First-principles data

r2SCAN predicts that Cu3ZnAsO8 (R-3m) has a maximum on-site magnetic moment of 0.98 μB, a net magnetization of 0.00 T, a magnitude of the spin polarisation of the Fermi-level density of states of 0.0 % and an energy of the lowest non-ferromagnetic order relative to the ferromagnetic state of -4.2 meV per magnetic atom.
r2SCAN+rVV10 predicts that BBiO3 (P6_3mc) has an atomic volume of 12.3 Å^3/atom. In experiments on BBiO3 (P21/c), the volume is 13.07 Å³/atom (diffraction).
r2SCANh predicts that NaNO2 (Imm2) has a calculated Eg (direct) of 4.11 eV, a crystallographic density Dx of 2.22 g cm⁻³ and a formation energy with respect to competing phases of 36 meV/atom. In experiments on NaNO2 (Imm2), the optical gap is 3.22 eV (77 K, optical absorption onset) and the density is 2.157 g/cm³ (298 K).
r2SCAN predicts that MnO4P (Cmcm) has an atomic volume of 10.8 Å^3/atom.
r2SCAN+rVV10 gives AlNi3O8Rb (R3m) a formation energy per atom of -1.58 eV atom⁻¹.
r2SCAN predicts that Hg6Si3Se11 (P1) has a crystallographic density Dx of 6.41 g cm⁻³, a formation energy with respect to competing phases of 43 meV/atom and a cohesive energy of the solid of 2.55 eV atom⁻¹.
r2SCAN+rVV10 predicts that 6H-I2Pb has an atomic volume of 42.4 Å^3/atom. Measurements on it find a volume of 41.84 Å³/atom (diffraction).
r2SCAN+rVV10 predicts that BaPSn (P4/nmm) has a net magnetization of 0.00 μ_B/atom.
r2SCAN+U gives dwornikite (NiSO4·H2O) a formation energy per atom of -1.42 eV atom⁻¹.
r2SCAN linear response gives Ag2Fe4S5Se2 (C2) (transition: Néel) a Curie-Weiss temperature from linear response of -1588 K.
PBE gives ReB2-type WB2 (P63/mmc) (no spin) a formation energy per atom of -0.37 eV atom⁻¹.
r2SCAN predicts that LuGaAl (Pnma) (no spin) has an atomic volume of 19.2 Å^3/atom.
PBE gives Y5Mg3 (Im-3m) an atomic volume of 28.8 Å^3/atom.
r2SCAN+U gives F6MnSc (C2/c) (remark: the magnetic order is undecided) a net magnetization of 0.50 μ_B/atom.
PBEsol gives Cs3Pd6Se8 (Amm2) a crystallographic density Dx of 5.51 g cm⁻³ and an electronic density of states at the Fermi level N(EF) of 0.44 per eV per atom.
r2SCAN+rVV10 predicts that NaV2O4 (P2/c) has a rigidity modulus of 31 GPa and an E of 83 GPa.